First-principles data

Formula  Symmetry  Method  Remark  Result  experimental value
IrCu2  Immm, No. 71  PBEsol  -  polycrystalline Poisson's ratio ν (Hill average) 0.363; vL (polycrystal) 4.721 km/s; vt (polycrystal) 2.187 km/s; Debye temperature ΘD from the average sound velocity 316.4 K  -
YScPdZn  Amm2  PBEsol  -  polycrystalline Poisson's ratio ν (Hill average) 0.397; vL (polycrystal) 4.109 km/s; vt (polycrystal) 1.697 km/s; Debye temperature ΘD from the average sound velocity 209.8 K  -
MgScInSi  Pmmm  PBEsol  -  polycrystalline Poisson's ratio ν (Hill average) 0.280; vL (polycrystal) 5.111 km/s; vt (polycrystal) 2.824 km/s; Debye temperature ΘD from the average sound velocity 350.9 K  -
hcp Sr  P63/mmc  PBEsol  doubtful  polycrystalline Poisson's ratio ν (Hill average) 0.263; vt (polycrystal) 1.558 km/s; Debye temperature ΘD from the average sound velocity 137.8 K  Sr (Fm-3m): transverse speed of sound 1.45 km/s, Debye temperature 140 K; Sr (fcc, Fm-3m): Poisson's ratio 0.28 (polycrystal)
Y2PtCu  Amm2, No. 38  PBEsol  -  polycrystalline Poisson's ratio ν (Hill average) 0.354; vL (polycrystal) 3.958 km/s; vt (polycrystal) 1.883 km/s; Debye temperature ΘD from the average sound velocity 227.9 K  -
TiN (titanium nitride)  -  PET-OMAD-S (machine-learned potential)  -  polycrystalline Poisson's ratio ν (Hill average) 0.254; vL (polycrystal) 9.546 km/s; vt (polycrystal) 5.481 km/s; Debye temperature ΘD from the average sound velocity 862.5 K  Poisson's ratio 0.22 (ceramic), longitudinal speed of sound 9.4 km/s (Brillouin scattering), transverse speed of sound 5.72 km/s (Brillouin scattering), Debye temperature 636 K (B1, calorimetric, computed per mole of metal atoms, not per mole of all atoms, low-temperature specific heat)
CrAl4  Im-3m, No. 229  SevenNet-0 (machine-learned potential)  -  polycrystalline Poisson's ratio ν (Hill average) 0.298; vL (polycrystal) 7.862 km/s; vt (polycrystal) 4.218 km/s; Debye temperature ΘD from the average sound velocity 536.5 K  -
Ta3Pd  Pm-3n, No. 223  optPBE-vdW  -  polycrystalline Poisson's ratio ν (Hill average) 0.319; vL (polycrystal) 4.546 km/s; vt (polycrystal) 2.342 km/s; Debye temperature ΘD from the average sound velocity 300.1 K  -
Sc3InO  Pm-3m, No. 221  LDA  -  polycrystalline Poisson's ratio ν (Hill average) 0.238; vL (polycrystal) 6.357 km/s; vt (polycrystal) 3.727 km/s; Debye temperature ΘD from the average sound velocity 484.9 K  -
LiMoOsGa  F-43m  HSE06  -  polycrystalline Poisson's ratio ν (Hill average) 0.310; vL (polycrystal) 5.515 km/s; vt (polycrystal) 2.896 km/s; Debye temperature ΘD from the average sound velocity 404.2 K  -
LiBa2RuO6  Fm-3m, No. 225  PBEsol  -  polycrystalline Poisson's ratio ν (Hill average) 0.281; vL (polycrystal) 5.113 km/s; vt (polycrystal) 2.824 km/s; Debye temperature ΘD from the average sound velocity 401.5 K  -
HfWGa4  F-43m, No. 216  PBEsol  -  polycrystalline Poisson's ratio ν (Hill average) 0.410; vL (polycrystal) 3.923 km/s; vt (polycrystal) 1.535 km/s; Debye temperature ΘD from the average sound velocity 208.1 K  -
MnPdNi4  F-43m  r²SCAN  doubtful  polycrystalline Poisson's ratio ν (Hill average) 0.295; vL (polycrystal) 5.703 km/s; vt (polycrystal) 3.074 km/s; Debye temperature ΘD from the average sound velocity 445.7 K  -
GaNbO4  F-43m  BLYP  -  polycrystalline Poisson's ratio ν (Hill average) 0.404; vL (polycrystal) 6.579 km/s; vt (polycrystal) 2.635 km/s; Debye temperature ΘD from the average sound velocity 299.0 K  -
CsAlH4  F-43m  PBEsol  -  polycrystalline Poisson's ratio ν (Hill average) 0.235; vL (polycrystal) 2.666 km/s; vt (polycrystal) 1.570 km/s; Debye temperature ΘD from the average sound velocity 191.5 K  -
L12 titanium trialuminide  Pm-3m, No. 221  r²SCAN  -  polycrystalline Poisson's ratio ν (Hill average) 0.226; vL (polycrystal) 7.976 km/s; vt (polycrystal) 4.747 km/s; Debye temperature ΘD from the average sound velocity 628.1 K  TiAl3 (I4/mmm): Poisson's ratio 0.196 (ultrasonic pulse echo), Debye temperature 681 K (single crystal, 295 K, from elastic constants, ultrasonic velocities)
Cr5NiPt2N2  I4/mmm, No. 139  PBEsol  doubtful  polycrystalline Poisson's ratio ν (Hill average) 0.263; vL (polycrystal) 6.162 km/s; vt (polycrystal) 3.493 km/s; Debye temperature ΘD from the average sound velocity 519.4 K  -
LaSrPdAg  Amm2, No. 38  PBEsol  -  polycrystalline Poisson's ratio ν (Hill average) 0.302; vL (polycrystal) 3.089 km/s; vt (polycrystal) 1.645 km/s; Debye temperature ΘD from the average sound velocity 182.5 K  -
HfTi2C  Cmmm, No. 65  PBEsol  -  polycrystalline Poisson's ratio ν (Hill average) 0.275; vL (polycrystal) 5.463 km/s; vt (polycrystal) 3.042 km/s; Debye temperature ΘD from the average sound velocity 407.2 K  -
VAu  Pmma, No. 51  r²SCAN  -  polycrystalline Poisson's ratio ν (Hill average) 0.387; vL (polycrystal) 4.336 km/s; vt (polycrystal) 1.864 km/s; Debye temperature ΘD from the average sound velocity 253.7 K  -
SrGeBr6  Fm-3m  PBEsol  -  polycrystalline Poisson's ratio ν (Hill average) 0.383  -
ZrCuGaAl  Pmmm  PBEsol  -  polycrystalline Poisson's ratio ν (Hill average) 0.246; vL (polycrystal) 5.810 km/s; vt (polycrystal) 3.371 km/s; Debye temperature ΘD from the average sound velocity 444.0 K  -
Mo3Ni  Pm-3n  LDA  -  polycrystalline Poisson's ratio ν (Hill average) 0.320; vL (polycrystal) 6.526 km/s; vt (polycrystal) 3.357 km/s; Debye temperature ΘD from the average sound velocity 466.1 K  -
BaSiCl6  Fm-3m, No. 225  PBEsol  -  polycrystalline Poisson's ratio ν (Hill average) 0.361  -